Calculated properties

We ran PET-OMat-S (machine-learned potential) on Cs2RbInF6 (Fm-3m, No. 225) (-4.5% axial strain in the [111] direction) and found that its volume per atom is 22.1 A^3/atom.

When NbV2Si6 (C222, No. 21) (external pressure of 6 GPa) is calculated with GGA-PBEsol, the longest V bond length in the first coordination shell is 2.690 angstrom and the relative change in volume ΔV/V_0 is -3.010 %.

When ordered GaP0.25As0.75 (Amm2, No. 38) (+1.5% (001) biaxial strain) is calculated with PBE0@PBE, the calculated smallest direct gap is 1.990 eV. Experiment gives GaP0.25As0.75 (alloy, F-43m) a band gap of 1.72 eV (film, photoluminescence).

We ran rev-vdW-DF2 on AlPS4 (I222, No. 23) (+2.4% (001) biaxial strain) and found that its calculated smallest direct gap is 2.388 eV.

When InGaAl2Se6 (R3, No. 146) is calculated with PET-MAD-S 1.6 (machine-learned potential), the volume per atom is 22.0 A^3/atom.

We ran r²SCAN on Pb2SeTe (P4mm) (remark: without LO-TO splitting) and found that its highest phonon wavenumber at q = 0 (without LO–TO splitting) is 106 cm⁻¹.

When wurtzite GaN (P63mc) (+0.5% biaxial strain in the (0001) plane) is calculated with GGA-PBEsol (remark: without LO-TO splitting), the highest phonon wavenumber at q = 0 (without LO–TO splitting) is 673 cm⁻¹. When unstrained GaN (P63mc) is measured, the highest zone-centre phonon is 692 cm⁻¹ (300 K, inelastic x-ray scattering).

When GePb2O6 (C2, No. 5) is calculated with MACE-MPA-0 (machine-learned potential) (remark: without LO-TO splitting), the highest phonon wavenumber at q = 0 (without LO–TO splitting) is 685 cm⁻¹.

When Mg6CuSb (Amm2, No. 38) is calculated with GGA-PBEsol, the volume per atom is 21.0 A^3/atom.

When RhCuAl2 (P4/mmm, No. 123) (+2% (001) biaxial strain) is calculated with PET-OMAD-S (machine-learned potential), the wavenumber of the lowest-lying optical phonon at the Brillouin zone centre (negative if imaginary) is 132.4 cm⁻¹.

We ran PET-OMat-S+D3(BJ) (machine-learned potential) on WMoS2Te2 (P3m1, No. 156) ((0001) in-plane biaxial strain of +4.5%, no out-of-plane cell relaxation) and found that its wavenumber of the lowest-lying optical phonon at the Brillouin zone centre (negative if imaginary) is 22.29 cm⁻¹.

When L12 PdCu3 (Pm-3m, No. 221) (-3% (001) biaxial strain) is calculated with MEAM (force field), the strain energy E_s is 10.64 meV/atom and the average of the two in-plane principal stresses (tension taken as positive) is -5.053 GPa.

We ran r²SCAN on Sn3PtSe8 (P-3m1, No. 164) (remark: doubtful: it includes the strain energy of another functional's geometry) and found that its E_form is -0.41 eV atom⁻¹.

When Ga3Al3P4As2 (Pmm2, No. 25) is calculated with GW (G0W0@PBE), the calculated bandgap energy is 1.98 eV.

We ran GGA-PBE on BaCaF2I2 (R3m, No. 160) (remark: doubtful: it includes the strain energy of another functional's geometry) and found that its E_form is -2.75 eV atom⁻¹.

When PbSe (F-43m, No. 216) is calculated with rev-vdW-DF2, the E_form is -0.30 eV atom⁻¹. In the lab, PbSe (Fm-3m) shows a formation enthalpy of -102.9 kJ/mol (298 K).